LDA predicts that HfVWC2 (R3m) has a theoretical band gap of 0.00 eV. LDA gives hexagonal CdC6 (cadmium carbide) (P6/mmm) a theoretical band gap of 0.00 eV. LDA gives alpha-Li3Sb a theoretical band gap of 0.36 eV. In experiments on it, the band gap is 1.0 eV (hexagonal, n-type). GGA-PBE predicts that monoclinic HgSiO3 (C2/m) (at 6 GPa) has a theoretical band gap of 0.56 eV. PBE0 gives Al4PSb3 (Pmm2) (-1% biaxial strain in the (001) plane) a theoretical band gap of 1.91 eV. HSE06@PBE gives tetragonal Sr2ZrSnO6 (strontium zirconium tin oxide) (I4/m) a theoretical band gap of 6.06 eV. SCAN predicts that rhombohedral ordered In0.25Ga0.75BO3 (R32) ((0001) plane strained biaxially by -2.4%) has a theoretical band gap of 3.04 eV. vdW-DF-C09 predicts that trigonal Ge2SbAlSe5 (P3m1) ((0001) plane strained biaxially by -0.8%) has a theoretical band gap of 0.24 eV. AM05 gives monoclinic ScYSi2O7 (C2/m) (C2 ordering, 67% unlike pairs) a theoretical band gap of 4.70 eV. HSE predicts that orthorhombic ordered Sn0.75Si0.25C (Amm2) (Ima2 ordering) has a theoretical band gap of 1.62 eV. GW (G0W0 from PBE) predicts that wurtzite ZnTe (P63mc) has a theoretical band gap of 2.27 eV. Measurements on ZnTe (P63mc) find a band gap of 2.3 eV (nanostructure, micro-photoluminescence of single nanowires at room temperature). GGA-PBE gives an isolated sheet of SbInSeTe2 a theoretical band gap of 0.57 eV. r²SCAN predicts that PrOCl (P4/nmm) has a theoretical band gap of 0.45 eV. optB88-vdW predicts that rhombohedral InGaO3 (indium gallium oxide) (R3c) has a theoretical band gap of 1.36 eV. When InGaO3 (β-Ga2O3 type, C2/m) is measured, the band gap is 3.3 eV (approximate). GGA-PBE gives monoclinic ordered In0.5Sc0.25Al0.25N (Cm) (uniaxial strain ∥ [100]: +1%) a theoretical band gap of 1.20 eV. HSE06@PBE gives monoclinic ordered Mg0.5Zn0.5S (Cm) a theoretical band gap of 3.93 eV.